r2SCAN+D4 gives ZrBrCl (P$\bar{3}$m1, no. 164) a net magnetic moment μ of 0.00 μ_B/atom. r2SCAN+rVV10 gives NiSb$_2$(101) surface (Pnnm, no. 58) (treated as non-magnetic) a work function φ of 4.79 eV. Measurements on InAgTe2 (I-42d) find a smallest direct gap of 1.12 eV (300 K, absorption) and a density of 6.12 g/cm³ (chalcopyrite, X-ray). r2SCANh predicts that InAgTe$_2$ (I$\bar{4}$2d, no. 122) has a calculated minimum vertical gap between the valence and conduction bands of 1.07 eV and a mass density of 5.85 g/cm3. HSE06, with the vacuum from r2SCAN+rVV10 predicts that NbS$_2$Cl$_2$(001) surface (C2/m, no. 12) has an E$_{vac}$ − E$_{VBM}$ (HSE06) of 6.11 eV and a HSE06 electron affinity of the most stable surface of 3.71 eV. DFT (r2SCAN) gives Cu$_2$ThP$_2$ (P$\bar{3}$m1, no. 164) a ΔH$_f$ of -0.88 eV atom⁻¹. DFT (LDA) predicts that Cu6Ga4S9 (P1) has a ΔH$_f$ of -0.53 eV atom⁻¹. DFT (r2SCAN) predicts that Sn$_4$Au$_3$Ag$_5$O$_{12}$ (P$\bar{6}$2m, no. 189) has a mass density of 8.53 g/cm3, an energy relative to the most stable decomposition products of 65 meV atom⁻¹ and a density of states at the Fermi energy of 0.17 per eV per atom. DFT (r2SCAN) gives Au$_2$CaS$_2$ (I4$_1$/amd, no. 141) a net magnetic moment μ of 0.00 μ_B/atom. RPBE predicts that Pt/Ru(0001) with an interlayer of Ni (25 °C, 1 Pa) has a lowest second-layer exchange energy of 0.44 eV, a forward barrier of the O + H step of 0.83 eV and a barrier to reaction between OH and H of 0.24 eV. In the lab, Nd4O4Se3 (Amm2) shows a band gap of 1.9 eV (powder, diffuse reflectance). hybrid DFT (HSE06) gives Nd$_4$O$_4$Se$_3$ (Amm2, no. 38) (remark: 4f levels left out) a calculated bandgap energy of 2.20 eV. r2SCAN+rVV10 gives BiIn$_2$Au$_3$ (Cmcm, no. 63) a net magnetic moment μ of 0.00 μ_B/atom. DFT (r2SCAN) gives Co7Al8 (P4/m) a mass density of 5.98 g/cm3, an E$_{coh}$ of 4.61 eV atom⁻¹ and a density of states at the Fermi energy of 0.301 per eV per atom.